First-principles data

Q: What does BEEF-vdW give for Cr2GeC MAX phase (P63/mmc)?
A: The elastic constant C33 is 311 GPa, the elastic constant C44 is 102 GPa and the elastic constant C66 is 74.9 GPa.

Q: What does DFT (LDA) give for Nowotny–Juza LiPZn?
A: The formation energy is -0.59 eV/atom.

Experiment gives ZnSe (F-43m) a highest zone-centre phonon of 205 cm⁻¹ (zinc blende, powder, 300 K, Raman scattering).
Task: estimate the r²SCAN+D3 result for zinc-blende ZnSe (F-43m) (remark: without LO-TO splitting).
Answer: highest zone-center phonon frequency 210 cm-1

Task: estimate the rVV10 result for EuCd2P2 (P-3m1).
Answer: formation energy -0.62 eV/atom